First-principles data

Q: What does DFT-r2SCAN give for cubic Mg2ZrSn [No. 225]?
A: The largest site-resolved magnetic moment is 1.10 μB, the saturation magnetic polarisation J_s is 0.25 T, the abs(P(E_F)) is 44 % and the energy by which FM order is favored over the best competing order is 36 meV per magnetic atom.

Task: estimate the DFT-HSE06 result for monoclinic Sr2Zn(OH)6 [No. 14].
Answer: calculated minimum direct band gap 5.54 eV

Q: What does DFT-HSE06 give for hexagonal Al4C3 [No. 186]?
A: The lattice thermal conductivity κ_a at 300 K (Boltzmann transport, HSE06 hybrid functional) is 23.26 W/m·K, the lattice contribution to the thermal conductivity along b at 300 K (Boltzmann transport, HSE06 hybrid functional) is 23.26 W/m·K, the HSE06 κ_ph(300 K) along the crystallographic c axis from the Peierls–Boltzmann equation is 18.29 W/m·K, the phonon mean-free-path at a normalised accumulated thermal conductivity of 0.5 at 300 K (Peierls–Boltzmann equation, HSE06) is 40.4 nm, the isotopically pure mean κ_L at 300 K (HSE06, BTE) is 21.65 W/m·K and the proportion of heat-carrying phonon scattering due to 4-phonon interactions at 300 K (Peierls-Boltzmann equation, HSE06 hybrid functional) is 3.3 %.

Task: estimate the DFT-r2SCAN result for orthorhombic ordered Hf0.25Ti0.75N [No. 65].
Answer: ΔR between polarizations at 633 nm 5 points, ⟨ε_2^inter⟩ (λ = 800–2500 nm) 8.9, average C_abs/V of a small sphere in water (λ = 700–1350 nm) 1.6 μm² per μm³ and average C_abs/V of a small sphere in water (λ = 400–700 nm) 49.2 μm² per μm³

Task: estimate the DFT-r2SCAN result for tetragonal LaAg6Ga2 [No. 123].
Answer: compression modulus 89 GPa

Q: What does Boltzmann equation in the hybrid HSE06, with Si's mass set to 72.6 give for orthorhombic CaSi2O5 [No. 55] (temperature: 300, mass of: Si, mass: 72.6)?
A: The wave-like tunneling fraction of κ_L at 300 K from the HSE06 Boltzmann transport equation with one element's atomic mass altered is 4.86 %, the proportion of heat-carrying phonon scattering due to 4-phonon interactions at 300 K (Peierls-Boltzmann equation, HSE06 hybrid functional, one element assigned a different mass) is 2.3 %, the MFP above which phonons carry half of the heat at 300 K (HSE06 Boltzmann transport, mass of one element altered) is 71.5 nm, the a-axis lattice thermal conductivity at 300 K (BTE, HSE06, atomic mass of one element modified) is 10.00 W/m·K, the HSE06 phonon thermal conductivity in the b direction at 300 K from Boltzmann transport theory with one element's mass artificially altered is 16.74 W/m·K and the c-axis κ_L at 300 K (HSE06, phonon BTE, one element's mass modified) is 12.66 W/m·K.

Q: What does DFT-r2SCAN give for Zr2Co21B6 [Fm-3m]?
A: The largest site-resolved magnetic moment is 2.13 μB, the saturation magnetic polarisation J_s is 1.09 T, the abs(P(E_F)) is 63 % and the energy by which FM order is favored over the best competing order is 19 meV per magnetic atom.

Task: estimate the phonons alone in r2SCAN, at 300 K result for hexagonal Zr3Cu4Ge2 [No. 189].
Answer: r2SCAN electron mean free path at 300 K, including any spin-orbit correction 5.3 nm and phonon contribution to the electrical resistivity at 300 K 77.25 μΩ-cm

Task: estimate the DFT-HSE06 result for ilmenite-type MgGeO3.
Answer: calculated E_gap 5.94 eV
As measured, MgGeO3 (Pbca) has an optical gap of 5.68 eV (polycrystal, 295 K, diffuse reflectance).

Q: What does DFT-r2SCAN give for trigonal LaScTeO6 [No. 163]?
A: The magnetization M is 0.00 Bohr magnetons per atom.

Q: What does Boltzmann equation in PET-MAD, on a structure that the potential relaxed and DFT didn't give for orthorhombic MgCd2Se3 [No. 44] (temperature: 300)?
A: The isotropic average of the lattice thermal conductivity κ_l at 300 K from MLP-based BTE calculations is 5.71 W/m·K, the highest principal lattice thermal conductivity at 300 K from the Peierls–Boltzmann equation with a machine-learned force field is 6.22 W/m·K, the lowest directional lattice thermal conductivity at 300 K from the Boltzmann transport equation with a machine-learning interatomic potential is 5.19 W/m·K, the ratio of κ_L along the most conductive direction to that along the least conductive at 300 K (Boltzmann transport, ML interatomic potential) is 1.20, the average lattice thermal conductivity without isotope scattering at 300 K from the Boltzmann transport equation with a machine-learned interatomic potential is 5.85 W/m·K and the mean ratio of phonon linewidth to phonon frequency at 300 K from the Boltzmann equation with MLIP force constants is 1.50 %.

Task: estimate the DFT-r2SCAN result for tetragonal PtO.
Answer: magnetization M 0.00 Bohr magnetons per atom

Q: What does r2SCAN+rVV10 give for orthorhombic Ca5In2Sb6 [No. 55]?
A: The compression modulus is 41 GPa.
As measured, Ca5In2Sb6 (Pbam) has a bulk modulus of 38.2 GPa (speed of sound).

Task: estimate the r2SCAN+DMFT at 600 K with a fixed double counting, paramagnetic, with an assumed rate for phonons result for rhombohedral YCo3 [No. 166].
Answer: electrical resistivity at 600 K from dynamical mean-field theory 105 μΩ-cm

Task: estimate the r2SCAN+rVV10 result for CsHg2Br4 [P1].
Answer: density ρ 5.51 g/cm3, energy above the lowest-energy combination of other phases 54 meV atom⁻¹ and cohesive energy 2.10 eV atom⁻¹

Q: What does vdW-DF3-opt2 give for monoclinic In2Sn [No. 12]?
A: The cell volume per atom is 26.9 Å³ per atom.

Task: estimate the DFT-r2SCAN result for half-Heusler NbFeSb(110) surface (no spin).
Answer: electron work function 4.12 eV

Q: What does G0W0@r2SCAN give for orthorhombic Na4As3 [No. 63]?
A: The excited-electron lifetime at 2 eV from one-shot GW is 6.2 fs, the hot-electron inelastic mean free path at 2 eV calculated with G0W0 is 2.3 nm, the hot-electron inelastic mean free path at 5 eV calculated with G0W0 is 0.83 nm, the G0W0 hole lifetime at 2 eV is 1.3 fs and the G0W0 hole inelastic mean free path at 2 eV is 0.4 nm.

Task: estimate the DFT-HSE06 result for cubic ordered Ga0.75Al0.25Sb [No. 215].
Answer: calculated minimum direct band gap 1.03 eV, calculated band gap in the presence of spin-orbit coupling 0.79 eV, density ρ 5.17 g/cm3 and energy above the lowest-energy combination of other phases 3 meV atom⁻¹

Task: estimate the DFT-r2SCAN result for YScS2 [R-3m].
Answer: cell volume per atom 19.4 Å³ per atom

Task: estimate the DFT-r2SCAN result for tetragonal MnRhAl2 [No. 123].
Answer: compression modulus 131 GPa

Task: estimate the DFT-r2SCAN result for tetragonal Au4Si [No. 121].
Answer: formation energy per atom -0.02 eV atom⁻¹

Task: estimate the r2SCAN, with a whole hole result for KSeO2F [P21/m] (element: O, hole: whole).
Answer: energy of the first inflection in the oxygen K-edge XANES in the full core-hole (FCH) approximation 531.2 eV, photon energy of the first O K-edge NEXAFS peak (FCH) 532.7 eV, absorption cross-section at the first O K-edge peak with a full core hole 1.738 Mb and photon energy of the most intense O 1s NEXAFS resonance with a full core hole 532.7 eV

Task: estimate the DFT-PBEsol result for orthorhombic HoFeC2 [No. 38].
Answer: density ρ 8.77 g/cm3, energy above the lowest-energy combination of other phases 22 meV atom⁻¹ and Fermi-level density of states 0.55 per eV per atom

Q: What does derived from AMSET without the carriers' screening of phonons (r2SCAN's bands fitted to HSE06's, with spin-orbit coupling), and from the phonons' Boltzmann equation (r2SCAN+rVV10) give for K2PtS2 [Immm] (temperature: 600, bands: hse06, carriers: electrons, doping: 19)?
A: The figure of merit zT at 600 K and optimal electron doping, with κ_l scaled from its 300 K value is 0.308.

Q: What does DFT-r2SCAN give for perovskite CaNbO3?
A: The ΔR between polarizations at 633 nm is 35 points, the ⟨ε_2^inter⟩ (λ = 800–2500 nm) is 1.9, the average C_abs/V of a small sphere in water (λ = 700–1350 nm) is 44.4 μm² per μm³ and the average C_abs/V of a small sphere in water (λ = 400–700 nm) is 6.9 μm² per μm³.

Task: estimate the DFT-r2SCAN result for orthorhombic Cu2Ge [No. 62].
Answer: formation energy per atom 0.12 eV atom⁻¹

Task: estimate the DFT-r2SCAN result for hexagonal Y3Mg2Cu3 [No. 193] (remark: the magnetic order is undecided).
Answer: largest site-resolved magnetic moment 0.03 μB, saturation magnetic polarisation J_s 0.02 T and abs(P(E_F)) 2 %

Task: estimate the DFT-HSE06 result for monoclinic YAl3N4 [No. 8].
Answer: formation energy per atom -1.31 eV atom⁻¹

Task: estimate the r2SCAN, with independent particles result for monoclinic CuMgS3 [No. 15] (gap: own, wavelength: 365, period: 100, width: 30, height: 150).
Answer: index of refraction of the film at 365 nm 2.57 and Im(ñ) of the film at 365 nm 0.82

Q: What does r2SCANh give for trigonal Ba5Nb4O15 [No. 164]?
A: The cell volume per atom is 14.3 Å³ per atom.
Experimentally, it has a volume of 14.28 Å³/atom (298 K, diffraction).

Q: What does HSE06+D3 give for tetragonal Ba3Sc2O5Br2 [No. 139]?
A: The formation energy per atom is -3.24 eV atom⁻¹.